Calculated properties

Q: What does r²SCAN+rVV10 give for NiAu4Cd in P4/mmm?
A: The density of states within about 0.2 eV of the Fermi level is 0.430 states/eV per atom.

Q: What does HSE give for Cu3Al3Se4S2 in Cm?
A: The hole mass (harmonic mean over directions) is 0.433 m_e and the energy of mixing from CuAlSe2 and CuAlS2 in the P3m1 structure is 3.159 meV/atom.

Task: estimate the MACE-MPA-0 (machine-learned potential) result for Pb2AlNbO6 in Pmm2.
Answer: formation energy -2.24 eV/atom

Task: estimate the DFT-LDA result for FeCo2In2Ga2 in Fmmm.
Answer: largest spin moment on one atom 0.000 μB

Q: What does GGA-PBEsol give for FrOsF6 in R-3m (remark: without LO-TO splitting)?
A: The highest zone-center phonon is 663 cm-1.

Task: estimate the GGA-PBEsol result for BaCu2O2 in I4_1/amd (+3% shear strain between [100] and [001]).
Answer: lowest optical phonon at the zone centre (negative if imaginary) 45.99 cm⁻¹

Q: What does GGA-PBEsol give for ZnGa2O4 in Cmcm?
A: The formation energy is -1.70 eV/atom.

Task: estimate the r²SCAN result for ZrTa2C in Cmmm (+1% biaxial strain in the (001) plane).
Answer: density of states within about 0.2 eV of the Fermi level 0.546 states/eV per atom, mean Fermi velocity 3.773 10⁵ m/s, energy relative to the unstrained cell 4.437 meV/atom and mean in-plane stress, positive in tension 4.251 GPa

Q: What does r²SCAN give for HfAl5 in Cmmm?
A: The lowest optical phonon at the zone centre (negative if imaginary) is 154.9 cm⁻¹.

Q: What does DFT-LDA give for InBrI2 in P-1?
A: The volume is 39.1 Å³/atom.

Q: What does PET-OMat-S (machine-learned potential) give for TiZnBi in I4/mmm (+1.8% shear strain between [110] and [001])?
A: The lowest optical phonon at the zone centre (negative if imaginary) is 54.39 cm⁻¹.

Task: estimate the HSE result for ScNi2In in Fm-3m.
Answer: lowest optical phonon at the zone centre (negative if imaginary) 112.3 cm⁻¹

Task: estimate the r²SCAN+D3(BJ)-ATM result for In2Ga2AlP5 in Imm2.
Answer: volume 22.1 Å³/atom

Task: estimate the GGA-PBEsol result for In2GaAsSb2 in P-4m2 (at 8 GPa) (remark: without LO-TO splitting).
Answer: highest zone-center phonon 248 cm-1

Task: estimate the SOGGA11 result for In4Al3P7 in R3m.
Answer: volume 23.6 Å³/atom

Q: What does MEAM (force field) give for CoPt8 in I4/mmm (+1.5% biaxial strain in the (001) plane, other dimensions held) (remark: without LO-TO splitting)?
A: The highest zone-center phonon is 167 cm-1.

Task: estimate the GFN1-xTB (tight binding) result for InGa2Al3As6 in P3m1 (+4.5% biaxial strain in the (0001) plane).
Answer: volume 24.5 Å³/atom

Q: What does r²SCAN+rVV10 give for CsRbTe in F-43m?
A: The volume is 55.0 Å³/atom.

Q: What does GGA-PBEsol give for TiCr3Al2 in P4/mmm?
A: The volume is 13.7 Å³/atom.

Q: What does PET-OMAD-S (machine-learned potential) give for SrBa3S4 in P4/mmm?
A: The lowest optical phonon at the zone centre (negative if imaginary) is 43.90 cm⁻¹.

Task: estimate the GGA-PBEsol result for InSn in P63/mmc.
Answer: formation energy 0.07 eV/atom

Task: estimate the r²SCAN result for BaSrHgAs2 in Cmc2_1 (on the lattice of BaSrHgP2).
Answer: lowest optical phonon at the zone centre (negative if imaginary) 50.64 cm⁻¹

Task: estimate the LAK result for TiNiCuSi2 in I-4m2.
Answer: density of states within about 0.2 eV of the Fermi level 0.365 states/eV per atom

Q: What does TM give for Ti4TaCo3 in P4/mmm (+1.6% uniaxial strain along [110])?
A: The density of states within about 0.2 eV of the Fermi level is 1.012 states/eV per atom and the uniaxial stress, positive in tension is 2.622 GPa.

Q: What does RPA@r²SCAN give for VB2 in R-3m?
A: The formation energy is -0.62 eV/atom.
When VB2 (hexagonal, P6/mmm) is measured, the formation enthalpy is -203.8 kJ/mol (298 K).

Task: estimate the r²SCAN result for fluorite CeO2 (+1.5% biaxial strain in the (111) plane, other dimensions held) (remark: without LO-TO splitting).
Answer: highest zone-center phonon 415 cm-1
Measurements on unstrained CeO2 (cubic fluorite, Fm-3m) find a highest zone-centre phonon of 464 cm⁻¹ (ceramic, 300 K, Raman scattering).

Q: What does r²SCAN give for CdZnSc4O8 in F-43m?
A: The formation energy is -3.15 eV/atom.

Q: What does SevenNet-l3i5+D3(BJ) (machine-learned potential) give for Cs3TeO4F in P-43m (+1.5% biaxial strain in the (111) plane)?
A: The volume is 27.0 Å³/atom.

Task: estimate the PET-MAD-S 1.6 (machine-learned potential) result for MgLiVO4 in Cmcm.
Answer: volume 10.7 Å³/atom
In the lab, it shows a volume of 10.80 Å³/atom (293 K, diffraction).

Q: What does r²SCAN give for Ti4PAsBiSb in P2/m (+3% biaxial strain in the (001) plane, other dimensions held)?
A: The mean distance to the nearest neighbour is 2.592 Å, the shortest distance from P to its first shell of neighbours is 2.424 Å and the longest distance from P to its first shell of neighbours is 2.474 Å.

Task: estimate the GGA-PBEsol result for V4SnB2Se in P-6m2 (on the lattice of V4SnC2Se).
Answer: density of states within about 0.2 eV of the Fermi level 0.567 states/eV per atom

Task: estimate the r²SCAN result for CuO in P3m1 (remark: without LO-TO splitting).
Answer: highest zone-center phonon 475 cm-1
Experimentally, CuO (monoclinic (tenorite), C2/c) has a highest zone-centre phonon of 625 cm⁻¹ (powder, 300 K, Raman spectroscopy).